Simulation summary

PBEsol predicts that Mo2 Se2 Te6 W1 Zr1 (space group Pm, monoclinic) has a D(E) averaged from about 0.4 eV below to about 0.4 eV above EF of 0.430 states/eV per atom.
PBE predicts that a sheet of Ge2 S2 Se3 Sn1 Te1 (remark: doubtful) has a D(E) averaged from about 0.4 eV below to about 0.4 eV above EF of 0.244 states/eV per atom.
r2SCAN+SOC gives tin ditelluride (space group I4₁/amd, tetragonal) a D(E) averaged from about 0.4 eV below to about 0.4 eV above EF of 0.535 states/eV per atom.
PBE+D3(BJ) predicts that a neutral Si vacancy (site 8 of 8) in GeSi8C3 (space group P3m1) (36-atom cell) has a D(E) averaged from about 0.4 eV below to about 0.4 eV above EF of 0.186 states/eV per atom.
WC predicts that C15 ScAl₂ has a D(E) averaged from about 0.4 eV below to about 0.4 eV above EF of 0.544 states/eV per atom.
Experimentally, AgNiO2 (2H delafossite, charge-ordered tripled cell, P6322) has an ordered moment of 1.552 μB (for Ni, 4 K, neutron powder diffraction). LDA gives 3R-AgNiO2 (space group R-3m) a D(E) averaged from about 0.4 eV below to about 0.4 eV above EF of 0.539 states/eV per atom, a spin polarisation of the electronic states near the Fermi level of 51.01 % and a largest on-site spin moment of 0.570 μ_B.
PBE+D3(BJ) gives a neutral Mg vacancy (V_Mg) (3-fold site) in As1 Bi1 Li2 Mg2 (space group Pmm2, orthorhombic) (supercell of 36 atoms) a D(E) averaged from about 0.4 eV below to about 0.4 eV above EF of 0.183 states/eV per atom.
PBE gives Ir2 Ti1 Zn1 (space group Fm3̄m, cubic) a D(E) averaged from about 0.4 eV below to about 0.4 eV above EF of 0.152 states/eV per atom.
SCAN gives Ga1 Li2 Rh1 (space group F4̄3m, cubic) a D(E) averaged from about 0.4 eV below to about 0.4 eV above EF of 0.312 states/eV per atom.
rev-vdW-DF2 predicts that a neutral Hf vacancy (V_Hf) in B1 hafnium nitride (supercell of 32 atoms) has a D(E) averaged from about 0.4 eV below to about 0.4 eV above EF of 0.286 states/eV per atom.
LAK gives N2 Nb2 Si1 Ta2 (space group F222, orthorhombic) a D(E) averaged from about 0.4 eV below to about 0.4 eV above EF of 0.464 states/eV per atom.
PBEsol gives a sheet of S1 Se3 V1 W1 a D(E) averaged from about 0.4 eV below to about 0.4 eV above EF of 0.492 states/eV per atom and an alloy formation energy referenced to the corresponding WVS₄ and WVSe₄ sheets of -2.758 meV atom⁻¹.
LDA predicts that a Ge substitutional on Si (Ge_Si) (site 1 of 2) in G-phase Ta₆Ni₁₆Si₇ (1/7 substitution) has a D(E) averaged from about 0.4 eV below to about 0.4 eV above EF of 0.648 states/eV per atom.
PBE predicts that As3 Sn4 (space group R3̄m, rhombohedral) (remark: doubtful: the average over energy may be far from the value at the Fermi level itself, and can even change the other way) has a D(E) averaged from about 0.4 eV below to about 0.4 eV above EF of 0.349 states/eV per atom.
PBE gives a Ta substitutional on W (Ta_W) in Mo2 W1 (space group P3̄m1, trigonal) (1/9 substitution) a D(E) averaged from about 0.4 eV below to about 0.4 eV above EF of 0.552 states/eV per atom.
vdW-DF-C09 predicts that a neutral Si-on-Nb antisite in NbSiC2 (space group P63mc) (32-atom cell) has a D(E) averaged from about 0.4 eV below to about 0.4 eV above EF of 0.365 states/eV per atom.